ZnInAlSe2S2 (space group C2)
functional: PET-OMAD-S (machine-learned potential)
formation energy from the elements: -0.8 eV atom⁻¹

orthorhombic ZrPbS₃Se (space group Cmc2₁)
functional: r²SCAN+D3(BJ)
formation energy from the elements: -1.1 eV atom⁻¹

tetragonal Ga₄PSb₃ (space group P4̄m2)
functional: r²SCAN
formation energy from the elements: -0.2 eV atom⁻¹

SrCa3Au4P4 (space group C2/m)
functional: HSE06
formation energy from the elements: -0.9 eV atom⁻¹

tetragonal Y₄Ga₂N (space group I4/mmm)
functional: PET-MAD-S 1.6 (machine-learned potential)
formation energy from the elements: -1.0 eV atom⁻¹

cubic NaAgSe (space group F4̄3m)
functional: PET-OMAD-S+D3(BJ) (machine-learned potential)
formation energy from the elements: -0.5 eV atom⁻¹

tetragonal CdHg₂Zn₂Te₅ (space group I4̄m2)
functional: PBEsol
formation energy from the elements: -0.3 eV atom⁻¹

trigonal RbGaPH (space group P3m1)
functional: PET-MAD-S 1.6 (machine-learned potential)
formation energy from the elements: -0.5 eV atom⁻¹

orthorhombic La₄Se₃S₃ (space group Pmc2₁)
functional: N12
formation energy from the elements: -2.0 eV atom⁻¹

rhombohedral TaSi₃C₄ (space group R3m)
functional: LDA
remark: doubtful: it includes the strain energy of another functional's geometry
formation energy from the elements: 0.0 eV atom⁻¹

Sr3OTe2 (space group P-3m1)
functional: HSE06
formation energy from the elements: -2.0 eV atom⁻¹

monoclinic CdAlGaSe₂Te₂ (space group C2)
functional: OFR2
formation energy from the elements: -0.6 eV atom⁻¹

Cs2NaLuCl6 double perovskite (space group Fm-3m)
functional: r²SCAN
formation energy from the elements: -2.4 eV atom⁻¹
experiment: formation enthalpy = -2390 kJ/mol (ideal cryolite (elpasolite), cubic, single crystal, 298 K, solution calorimetry with thermochemical cycle)

tetragonal GdTeF (space group P4/nmm)
functional: PBEsol
formation energy from the elements: -2.6 eV atom⁻¹

BaMgAg (space group I4/mmm)
functional: PET-MAD-S 1.6 (machine-learned potential)
formation energy from the elements: -0.2 eV atom⁻¹

tetragonal Ta₅Pd₂ (space group I4/mmm)
functional: HSE06
formation energy from the elements: -0.3 eV atom⁻¹

cubic CrFe₄Co (space group F4̄3m)
functional: PET-OMat-S (machine-learned potential)
formation energy from the elements: 0.2 eV atom⁻¹

orthorhombic HfZrAl₂ (space group Amm2)
functional: PET-OMAD-S (machine-learned potential)
formation energy from the elements: -0.4 eV atom⁻¹

Ti2InC (space group P63/mmc)
functional: r²SCAN
formation energy from the elements: -0.8 eV atom⁻¹

rhombohedral Zr₃Si₄C₇ (space group R3m)
functional: SevenNet-0 (machine-learned potential)
formation energy from the elements: -0.1 eV atom⁻¹

tetragonal Pd₂InAl (space group P4/mmm)
functional: vdW-DF-cx
formation energy from the elements: -0.7 eV atom⁻¹

tetragonal MgCd₄S₅ (space group I4̄)
functional: PET-OMAD-S+D3(BJ) (machine-learned potential)
formation energy from the elements: -0.8 eV atom⁻¹

monoclinic NiGa₂S₄ (space group C2/m)
functional: rVV10
formation energy from the elements: -0.7 eV atom⁻¹

CaMgGe (space group P4/nmm)
functional: HSE06
formation energy from the elements: -0.6 eV atom⁻¹

orthorhombic Sr₂CdSe₃ (space group Immm)
functional: TM
formation energy from the elements: -1.6 eV atom⁻¹

NaRuF6 (space group R-3)
functional: r²SCAN
formation energy from the elements: -2.3 eV atom⁻¹

trigonal BaMgAu₂Al₂ (space group P3̄m1)
functional: LDA
formation energy from the elements: -0.6 eV atom⁻¹

monoclinic PbBe₂ZnSe₄ (space group Pm)
functional: HSE06
formation energy from the elements: -0.6 eV atom⁻¹

orthorhombic BaMgAg₂Au (space group Imm2)
functional: HSE06
formation energy from the elements: -0.4 eV atom⁻¹

Zr3AgZn2 (space group P4/mmm)
functional: r²SCAN
remark: doubtful: it relaxed to a cell whose proportions differ from the given one's by over 8%
formation energy from the elements: -0.2 eV atom⁻¹

Sn3CdSSe3 (space group R3m)
functional: HSE06
formation energy from the elements: -0.4 eV atom⁻¹

H3OBr (space group R3m)
functional: SCAN+rVV10
remark: doubtful: it relaxed to a cell whose proportions differ from the given one's by over 8%
formation energy from the elements: -0.9 eV atom⁻¹